Calculated properties

AgPdRhZr (Pmmm, orthorhombic) | PBEsol | density of states N(E) averaged over approximately EF ± 0.2 eV: 0.208 states/eV per atom | mean Fermi speed: 3.938 10⁵ m/s | G_VRH: 86.45 GPa | Young's modulus E in the Hill approximation: 224.8 GPa | Hill-averaged Poisson ratio: 0.300 | vL (polycrystal): 5.324 km s⁻¹
AlIn3S8 (Cm, monoclinic) | optPBE-vdW | calculated energy band gap: 1.0 eV
AgGaSe4Si (I-4, tetragonal) | r2SCAN+D3(BJ) | relative permittivity εr (electronic contribution, averaged over directions): 6.540 | orientationally averaged refractive index in the long-wavelength limit: 2.557 | optical anisotropy Δn (ne − no): -0.007
AgAl2Au2La (P-3m1, trigonal) | r2SCAN+SOC | density of states N(E) averaged over approximately EF ± 0.2 eV: 0.460 states/eV per atom
CaMg5Se6 (C2/m, monoclinic), at 2 GPa | HSE06 | calculated lowest direct bandgap: 3.505 eV
rutile stannic oxide | SCAN | E_f: -1.9 eV atom⁻¹ [experimental value: formation enthalpy -577.6 kJ/mol (298 K)]
GaMg5Pd (P4/mmm, tetragonal) | r²SCAN | crystallographic density Dx: 3.551 g/cm³ | average nearest-neighbor distance ⟨dNN⟩: 2.775 Å | a: 4.481 Å | c lattice constant: 6.933 Å | mean bond length between the Ga site and its 12 nearest neighbours: 3.050 Å
HgSe3TeZn3 (P3m1, trigonal) | HISS | volume: 26 Å^3/atom
scheelite-type yttrium vanadate, -1% biaxial strain in the (100) plane | PBEsol | volume: 12 Å^3/atom [experimental value: unstrained YVO4 (I41/amd): volume 13.28 Å³/atom (diffraction)]
MgN2Th (Pmmn, orthorhombic) | rVV10+SOC | Debye temperature derived from elastic moduli: 353.1 K
In4AlP5 (R3m) | r²SCAN | volume: 25 Å^3/atom
LiNi3 (Pm-3m) | PBEsol | density of states N(E) averaged over approximately EF ± 0.4 eV: 1.351 states/eV per atom | spin polarization near the Fermi level: -32.03 % | max. Γ phonon freq. (computed cell): 495.4 1/cm | largest single-site spin moment (m_max): 0.472 μ_B
GeSi3Sn4 (Cm, monoclinic) | r²SCAN | hole effective mass (harmonic mean over directions): 0.077 mₑ | max. Γ phonon freq. (computed cell): 349.2 1/cm | ΔH_mix relative to Ge5Si3 (Cm) and Sn5Si3 (Cm): 8.785 meV atom⁻¹
ruthenium diboride (RuB2) (Pmmn, orthorhombic) | LDA | density of states N(E) averaged over approximately EF ± 0.2 eV: 0.216 states/eV per atom
indium(II) sulfide (InS) (R3m, rhombohedral), -2.4% biaxial strain in the (0001) plane | r2SCAN+D3(BJ) | calculated energy band gap: 1.7 eV [experimental value: unstrained InS (Pnnm): band gap 1.9 eV (single crystal, 300 K, optical measurements)]
SrPtGa (P63/mmc) | PBEsol | ρλ along the c-axis: 17.35 10⁻¹⁶ Ω m²
Al5N2P2As (R3m), -3% uniaxial strain along [1-100] | PET-OMat-S (machine-learned potential) | E_strained − E_unstrained: 5.160 meV atom⁻¹ | uniaxial normal stress (compression negative): -3.321 GPa
Cs2AuF (Cmcm) | PBEsol (remark: without LO-TO splitting) | highest-frequency Γ mode without LO–TO splitting: 203 1/cm
Cs2MgI3Br (Immm) | LDA (remark: doubtful: it includes the strain energy of another functional's geometry) | ΔH_mix relative to Cs2MgBr4 (I4/mmm) and Cs2MgI4 (I4/mmm): -7.992 meV atom⁻¹
AlIn4Sb5 (R3m, rhombohedral) | AM05 | volume: 34 Å^3/atom
infinite-layer CaCuO2, +1% biaxial strain in the (100) plane | PET-OMAD-S (machine-learned potential) (remark: without LO-TO splitting) | highest-frequency Γ mode without LO–TO splitting: 606 1/cm [experimental value: CaCuO2 (infinite-layer, P4/mmm): highest zone-centre phonon 573 cm⁻¹ (film, 300 K, infrared reflectivity)]
Al5Pt (P-3m1, trigonal) | SCAN | density of states N(E) averaged over approximately EF ± 0.2 eV: 0.376 states/eV per atom
NiRh2Ti3 (P4/mmm, tetragonal) | PET-OMat-S (machine-learned potential) | G_VRH: 44.19 GPa | Young's modulus E in the Hill approximation: 122.2 GPa | second-order elastic constant C11: 234.9 GPa | second-order elastic constant C12: 132.6 GPa | second-order elastic constant C13: 156.2 GPa | second-order elastic constant C33: 209.2 GPa
RhPdO2 (R-3m) | HSE06 | volume: 12 Å^3/atom